DFT (r2SCAN) gives Hf3WSi8 (Amm2) a lattice constant a of 7.192 Å, a lattice constant b of 3.626 Å and a lattice constant c of 14.39 Å.
DFT (PBE) predicts that ordered Hf0.5Ti0.5O2 (Pmn21) has a lattice constant a of 3.915 Å, a lattice constant b of 6.239 Å, a lattice constant c of 9.311 Å, a density of 4.240 g/cm³, a mean distance to the nearest neighbour of 1.895 Å and a shortest distance between two atoms of 1.799 Å. In the lab, Hf0.5Ti0.5O2 (Pbcn) shows a density of 7.21 g/cm³.
DFT (PBE) gives As substituting for S (site 1 of 3) in a sheet of TaSn2S3Se3 (1 in 9) a lattice constant a of 3.679 Å, a lattice constant b of 19.95 Å, a height between the outermost atoms of 3.537 Å, a mean distance from the doped site to its 3 nearest neighbours of 2.643 Å and a change in area per atom of 0.116 %.
DFT (PBEsol) gives a substitutional vanadium impurity at the tungsten site in WReO6 (tungsten rhenium oxide) (P4/mmm) (1 in 4) a lattice constant a of 5.336 Å, a lattice constant c of 3.765 Å, a mean distance from the doped site to its 6 nearest neighbours of 1.881 Å and a change in volume per atom of -1.319 %.
DFT (PBE) gives a substitutional gold impurity at the palladium site in PtPdSi2 (platinum palladium silicide) (Pmn21) (1 in 8) a lattice constant a of 3.567 Å, a lattice constant b of 5.677 Å, a lattice constant c of 6.072 Å, a mean distance from the doped site to its 10 nearest neighbours of 2.744 Å and a change in volume per atom of 0.980 %.
DFT (PBEsol) predicts that ZrNbO4 (zirconium niobium oxide) (P-4m2) has a lattice constant a of 3.558 Å, a lattice constant c of 5.061 Å, a density of 6.431 g/cm³, a mean distance to the nearest neighbour of 2.057 Å and a mean distance from Zr to its 4 nearest neighbours of 2.072 Å.
DFT (PBEsol) predicts that a substitutional arsenic impurity at the selenium site (site 1 of 3) in ordered CdS0.25Se0.75 (Cm) (1 in 12) has a lattice constant a of 15.81 Å, a lattice constant b of 4.235 Å, a lattice constant c of 7.344 Å, a mean distance from the doped site to its 4 nearest neighbours of 2.585 Å and a change in volume per atom of -0.162 %.
DFT (PBE) gives a substitutional gallium impurity at the lead site in A15 Nb3Pb (1 in 8) a lattice constant a of 5.346 Å, a mean distance from the doped site to its 12 nearest neighbours of 2.884 Å and a change in volume per atom of -1.140 %.
DFT (PBEsol) gives Ge substituting for Ga in GaIn3O6 (R3) (1 in 4) a lattice constant a of 5.405 Å, a lattice constant c of 14.26 Å, a mean distance from the doped site to its 6 nearest neighbours of 1.955 Å and a change in volume per atom of 0.695 %.
rev-vdW-DF2 predicts that ordered SnSe0.5Te0.5 (C2/m) has a lattice constant a of 12.14 Å, a lattice constant b of 4.380 Å, a lattice constant c of 8.838 Å, a density of 6.278 g/cm³, a mean distance to the nearest neighbour of 2.851 Å and a β of the conventional cell of 90.91 °.
DFT (r2SCAN) gives La5Sn3 intermetallic (P63/mcm) a lattice constant a of 9.519 Å and a lattice constant c of 7.077 Å.
DFT (PBE) predicts that NbCrP (Pnma) has a lattice constant a of 6.268 Å, a lattice constant b of 3.535 Å, a lattice constant c of 7.381 Å, a density of 7.142 g/cm³, a mean distance to the nearest neighbour of 2.418 Å and a shortest distance between two atoms of 2.327 Å. As measured, it has a = 6.228, b = 3.526, c = 7.378 Å (orthorhombic TiNiSi-type, single crystal, 300 K, Pnma setting, single-crystal x-ray diffraction, on the paper's own axes).
DFT (PBE) gives CuInSSe (R3m) a lattice constant a of 4.017 Å, a lattice constant c of 20.11 Å, a density of 5.131 g/cm³, a mean distance to the nearest neighbour of 2.443 Å and a shortest distance between two atoms of 2.338 Å.
PBE+D3(BJ) gives In2GaSe2S (Cm) a lattice constant a of 16.41 Å, a lattice constant b of 3.883 Å, a lattice constant c of 12.11 Å, a density of 5.093 g/cm³, a mean distance to the nearest neighbour of 2.531 Å and a β of the conventional cell of 124.2 °.
PBE+D3(BJ) predicts that ZrPCl (P3m1) (under +0.8% of biaxial strain in the (0001) plane) has a lattice constant a of 3.691 Å and a lattice constant c of 5.903 Å.
DFT (r2SCAN) predicts that ordered Si0.5Ge0.375Sn0.125 (P3m1) has a lattice constant a of 3.986 Å and a lattice constant c of 13.18 Å.
DFT (PBEsol) predicts that a substitutional magnesium impurity at the aluminum site in 2H-CuAlO2 (under -1% of biaxial strain in the (0001) plane, 1 in 8) has a lattice constant a of 2.821 Å, a lattice constant c of 11.30 Å, a mean distance from the doped site to its 6 nearest neighbours of 1.981 Å and a change in volume per atom of -0.176 %.
DFT (PBEsol) gives HfZrTiN3 (hafnium zirconium titanium nitride) (P3m1) a lattice constant a of 3.137 Å and a lattice constant c of 7.639 Å.
DFT (PBE) predicts that marcasite-type RuSb2 (Pnnm) has a lattice constant a of 6.018 Å, a lattice constant b of 6.744 Å, a lattice constant c of 3.223 Å, a density of 8.748 g/cm³, a mean distance to the nearest neighbour of 2.649 Å and a shortest distance between two atoms of 2.649 Å. As measured, RuSb2 (Pnnm) has a = 5.951, b = 6.674, c = 3.179 Å (diffraction, on the paper's own axes) and a density of 9.18 g/cm³ (loellingite, 298 K).
DFT (PBEsol) gives GdN (Fm-3m) a lattice constant a of 4.924 Å, a density of 9.525 g/cm³, a mean distance to the nearest neighbour of 2.462 Å and a shortest distance between two atoms of 2.462 Å. In the lab, it shows a = 4.999 Å (diffraction) and a density of 9.1 g/cm³ (NaCl type).
DFT (PBE) predicts that CoNi3Si8 (cobalt nickel silicide) (Cmmm) has a lattice constant a of 7.654 Å, a lattice constant b of 10.80 Å and a lattice constant c of 3.825 Å.
DFT (PBEsol) predicts that a substitutional titanium impurity at the aluminum site in Hf2ZrAl intermetallic (Pmm2) (25% Ti) has a lattice constant a of 3.114 Å, a lattice constant b of 4.925 Å, a lattice constant c of 5.317 Å, a mean distance from the doped site to its 12 nearest neighbours of 3.068 Å and a change in volume per atom of 0.491 %.
DFT (r2SCAN) predicts that hcp Ti has a lattice constant a of 2.939 Å and a lattice constant c of 4.640 Å. In the lab, Ti (P63/mmc) shows a = 2.95 Å (α, hexagonal).
DFT (PBEsol) predicts that ordered Mg0.5Zn0.5O (Pmc21) has a lattice constant a of 3.270 Å, a lattice constant b of 5.609 Å and a lattice constant c of 5.158 Å.